We ran r²SCAN-L on ilmenite-type ZnSnO$_{3}$ and found that its cell volume per atom is 12 Å3/atom.
We ran HSE06+D3(BJ) on ThOHF [R$\bar{3}$m] and found that its lowest optical phonon frequency at Γ (imaginary shown as negative) is 71.67 cm⁻¹.
When La$_{2}$AgF$_{8}$ [C2/m] is calculated with HSE12, the cell volume per atom is 17 Å3/atom.
When Ta$_{2}$ZrN$_{3}$ [P$\bar{6}$2c] is calculated with DFT (PBEsol) (remark: without LO-TO splitting), the highest Γ-point phonon frequency is 689 cm⁻¹.
We ran rVV10 on Sn3S5Te [P3m1] and found that its formation energy from the elements is -0.4 eV per atom.
When LiSb$_{3}$O$_{4}$Br$_{2}$ [Amm2] is calculated with DFT (PBEsol), the total (electronic + ionic) dielectric constant is 38.
We ran HSE06 hybrid DFT on HfRh [Pmma] and found that its cell volume per atom is 17 Å3/atom. Measurements on HfRh (Pm-3m) find a volume of 16.80 Å³/atom (diffraction).
When Zr$_{4}$Rh$_{4}$BiSb$_{3}$ [P$\bar{4}$3m] is calculated with HSE06 hybrid DFT, the calculated band gap is 1.5 eV.
We ran r2SCAN meta-GGA on LaPbSOCl [Pm] and found that its cell volume per atom is 26 Å3/atom.
We ran WC on GaBP$_{2}$ [P$\bar{4}$m2] (+1% uniaxial strain along [001]) and found that its cell volume per atom is 16 Å3/atom.
We ran PBEsol+DMFT on NbWB [Cmcm] and found that its largest paramagnetic-state d-shell local moment at long times is 0.070 Bohr magnetons, its largest instantaneous d-electron local moment is 1.682 Bohr magnetons and its effective mass enhancement is 1.034.
We ran PET-OMat-S (machine-learned potential) on Ca$_{4}$CdAs [P4/mmm] and found that its formation energy from the elements is -0.5 eV per atom.